Calculated properties

Within AFQMC on cohesion (with the RPA's size correction), Rb₂Ca(TeO₃)₂ (space group R3̄m) is found to have an E_coh (AFQMC) of 4.09 eV/atom and a relative correlation contribution to the cohesive energy of 50 %.
Within DFT (r2SCAN), Ag₂CdSiTe₃Se (space group Cm) is found to have a net spin moment of 0.0 μ_B/atom.
BaV₁₀O₁₇ (space group C2/c) was studied in r2SCAN+U, where its volume per atom equals 11 Å3/atom.
Within the RPA on the spins' coupling (on r2SCAN+U's orbitals), dipotassium ferrate (space group Pnma) is found to have an E_AFM − EFM (RPA) of -5 meV per magnetic atom.
Within r2SCAN+U, the (100) surface of Ni2O(SO4) (space group C2/m) is found to have a surface formation energy of 0.6 J m⁻².
Ti2C (space group Fd-3m) was studied in DFT (r2SCAN), where its volume per atom equals 13 Å3/atom.
iron(II) diphosphate (space group P1̄) was studied in r2SCAN+U, where its volume per atom equals 11 Å3/atom. Experimentally, Fe2P2O7 (P-1) has a volume of 11.12 Å³/atom (diffraction).
Cs₂As₃ (space group Fmmm) was studied in DFT (r2SCAN), where its volume per atom equals 41 Å3/atom.
rock salt lutetium monotelluride was studied in DFT (r2SCAN), where its mass density equals 9.21 g cm⁻³, its cohesive energy (E_coh) equals 4.53 eV/atom and its DOS at EF equals 0.54 per eV per atom.
Within DFT (r2SCAN), a (001) slab of iron diantimonide (space group Pnnm) is found to have an electron work function of 4.3 eV.
K₃Ca₂SbO₆ (space group C2/m) was studied in DFT (r2SCAN), where its E_form equals -2.3 eV/atom.
NiAs-type manganese monoantimonide (space group P6₃/mmc) was studied in DFT (r2SCAN), where its volume per atom equals 22 Å3/atom. In experiments on MnSb (P63/mmc), the volume is 21.42 Å³/atom (diffraction).
Within r2SCAN+rVV10, hexagonal antiperovskite Ba₃SbN (space group P6₃/mmc) is found to have an E_form of -1.1 eV/atom.
PbCuF₆ (space group P1̄) was studied in DFT (r2SCAN), where its mass density equals 5.79 g cm⁻³, its energy relative to the most stable decomposition products equals -4 meV per atom and its cohesive energy (E_coh) equals 3.49 eV/atom.
Zn₃Ni₂Mn₄O₁₂ (space group C2/c) was studied in r2SCAN+U, where its bulk modulus K equals 183 GPa.
Within DFT (r2SCAN), CsSc₅Se₈ (space group C2/m) is found to have a bulk modulus K of 43 GPa.
NiSc2IrO6 (space group P21/c) was studied in r2SCAN+U, where its site magnetic moment (max.) equals 1.60 μB, its magnetic polarization J equals 0.112 T, its abs(P(EF)) equals 100 % and its ferromagnetic stabilization energy relative to the lowest competing magnetic order equals 40 meV per magnetic atom.
CsYTe3O8 (space group R-3) was studied in r2SCAN+rVV10, where its volume per atom equals 17 Å3/atom. In the lab, CsYTe3O8 (R-3) shows a volume of 17.48 Å³/atom (298 K, diffraction).
Within derived from the RPA on formation and cohesion (on r2SCAN's orbitals), LiMgVO₄ (space group Cmcm) is found to have a random-phase approximation (RPA) formation energy E_f normalized per O atom of -4.64 eV.
TiGe (space group Pnma) was studied in DFT (r2SCAN), where its computed bandgap equals 0.0 eV.
Within diffusion Monte Carlo on cohesion (with LDA's fixed nodes), ScAlCO (space group R3̄m) is found to have a cohesive energy E_coh from diffusion quantum Monte Carlo of 6.43 eV/atom.
Li2SrSnSe4 (space group I-42m) was studied in r2SCAN+rVV10, where its net spin moment equals 0.0 μ_B/atom.
Within DFT (r2SCAN), W2B3 (space group Imm2) is found to have a volume per atom of 10 Å3/atom.
Li₂GeN₂ (space group P2₁/c) was studied in DFT (r2SCAN), where its modulus of elasticity in shear equals 47 GPa and its E-modulus equals 120 GPa.
Within hybrid DFT (HSE06), PbSnO₄ (space group Cmmm) is found to have a computed min. direct gap of 1.24 eV.
CoPt3 (space group Pm-3m) was studied in DFT (r2SCAN), where its modulus of elasticity in shear equals 96 GPa and its E-modulus equals 255 GPa.
Within DFT (r2SCAN), Sr3P6O6N8 (space group P-3) is found to have a modulus of elasticity in shear of 57 GPa and an E-modulus of 143 GPa.
B1 strontium monoxide was studied in hybrid DFT (HSE06), where its computed min. direct gap equals 4.89 eV. As measured, it has a smallest direct gap of 5.79 eV (NaCl structure, 2 K, at X).
GdNi₃Al₉ (space group R32) was studied in DFT (r2SCAN), where its fully quasi-harmonic mean linear thermal expansivity at T = 300 K computed with r2SCAN equals 10.3 10⁻⁶/K and its percentage of the positive CTE contribution offset by negative-Grüneisen modes at 300 K (r2SCAN) equals 0.00 %.
A (100) slab of gamma-lithium iodate was studied in DFT (r2SCAN), where its surface formation energy equals 0.4 J m⁻².
LiVSi2O6 (space group C2/c) was studied in r2SCAN+U+rVV10, where its computed bandgap equals 1.8 eV.
Within hybrid DFT (HSE06), CaLaCr₂O₆ (space group Pmn2₁) is found to have a computed min. direct gap of 1.31 eV.